[DFT-PBEsol] tetragonal rutile VO2: length of lattice vector a = 4.536 Å, lattice parameter c = 2.802 Å, mass per unit volume = 4.777 g/cm³, ⟨dNN⟩ = 1.905 Å [lab value: a = 4.549 Å (tetragonal), density 4.65 g/cm³ (tetragonal, theoretical density)]
[TM] Cu2CdSiSSe3 [Cm, No. 8], -0.8% [100] uniaxial strain: calculated smallest valence-to-conduction band gap at the same k-point = 0.746 eV
[DD-RSH-CAM] WSnO4 [Pnna], +2.25% biaxial strain in the (100) plane (remark: doubtful: the cell may not be fully relaxed): calculated smallest valence-to-conduction band gap at the same k-point = 2.922 eV [lab value: unstrained WSnO4 (β, P213): optical gap 2.91 eV (powder, microcubes)]
[MACE-MPA-0 (machine-learned potential)] PtAgCu2 [Fm-3m, No. 225]: mean atomic volume = 14.4 Å3/atom
[DFT-HSE06] Ti4Cr [I4/m], +3% biaxial strain in the (001) plane (remark: without LO-TO splitting): ω_max(Γ) = 290 cm^-1
[DFT (LDA)] KYO2 [P63/mmc]: calculated smallest valence-to-conduction band gap at the same k-point = 4.040 eV
[DFT (LDA)] CaMnF6 [R-3, No. 148], -1.5% [0001] uniaxial strain: largest local spin magnetic moment μ_spin = 2.786 μB
[optB86b-vdW] ZnAt2 [P4_2/nmc, No. 137] (remark: without LO-TO splitting): ω_max(Γ) = 193 cm^-1
[DFT-PBEsol] Cs2CdO2 [I4/mmm, No. 139]: lowest zone-centre optic mode frequency (negative when imaginary) = 46.72 cm^-1, ε∞ (isotropic average) = 3.452, mean κ_lat (T = 300 K) = 1.063 W/m-K, lattice thermal conductivity perpendicular to the c axis at 300 K = 0.868 W/m-K, c-axis κ_lat at 300 K = 1.454 W/m-K, direction-averaged lattice contribution to the thermal conductivity at 300 K with every element isotopically pure = 1.064 W/m-K
[HSE03] Al5InAs6 [P-31m, No. 162], -1% [1-100] uniaxial strain: mean atomic volume = 18.9 Å3/atom
[WC] YSc2InN4 [Pmmm, No. 47] (remark: doubtful): harmonic average of the effective mass of holes over crystal directions = 0.401 m_e
[DFT-HSE06] Y2RuNi [P4/mmm, No. 123]: electronic DOS in a window of about ±0.4 eV centered on the Fermi energy = 0.326 states/eV per atom
[DFT-HSE06] perovskite MgGeO3: calculated energy band gap = 4.99 eV [lab value: MgGeO3 (Pbca): optical gap 5.68 eV (polycrystal, 295 K, diffuse reflectance)]
[BLYP] Ta4Nb3 [P6/mmm, No. 191] (remark: doubtful: it includes the strain energy of another functional's geometry): formation energy = 0.18 eV/atom
[HLE16] BaAg2SiTe2SSe [Cm, No. 8]: calculated energy band gap = 1.80 eV
[DFT-r2SCAN] Ti2C [R-3m]: mass per unit volume = 4.512 g/cm³, ⟨dNN⟩ = 2.113 Å, length of lattice vector a = 3.082 Å, lattice parameter c = 14.46 Å, mean bond length between the Ti site and its 3 nearest neighbours = 2.113 Å